- Lu1 N8 O6 Si6 Y3 (#8): MACE-MPA-0 (machine-learned potential) cell volume per atom 12 Å3/atom
- Ag2 In1 Mg1 (#225): GGA-PBEsol cell volume per atom 18 Å3/atom
- As1 P1 Sn1 Zn1 (#24): r²SCAN cell volume per atom 24 Å3/atom
- NbSiC2 (P3m1): PET-MAD-S 1.6 (machine-learned potential) cell volume per atom 12 Å3/atom
- stannite copper zinc tin sulphide, +1% uniaxial deformation along [001]: GGA-PBE cell volume per atom 21 Å3/atom [experiment: unstrained Cu2ZnSnS4 (I-4): volume 20.02 Å³/atom (293 K, diffraction)]
- SiO2 (Cmcm): non-SCC DFTB (tight binding) cell volume per atom 17 Å3/atom [experiment: SiO2 (P3221): volume 12.56 Å³/atom (diffraction)]
- Mo1 Nb1 S8 W2 (#156): PBE+D3(BJ) cell volume per atom 18 Å3/atom
- rocksalt barium monoselenide, at 1 GPa: PET-OMat-S+D3(BJ) (machine-learned potential) cell volume per atom 35 Å3/atom [experiment: BaSe (Fm-3m) at ambient pressure: volume 35.94 Å³/atom (diffraction)]
- Ag1 H2 Li1 O2 (#6), at 16 GPa: PET-OMat-S (machine-learned potential) cell volume per atom 8 Å3/atom
- Cu1 S2 Sc1 (#156): PET-OMAD-S (machine-learned potential) cell volume per atom 17 Å3/atom [experiment: volume 18.40 Å³/atom (diffraction)]
- LiBiO3 (R-3c), at 2 GPa: SevenNet-0 (machine-learned potential) cell volume per atom 12 Å3/atom
- zinc germanium dinitride (ZnGeN2) (#187): DFT-LDA cell volume per atom 12 Å3/atom [experiment: ZnGeN2 (Pna21): volume 11.40 Å³/atom (diffraction)]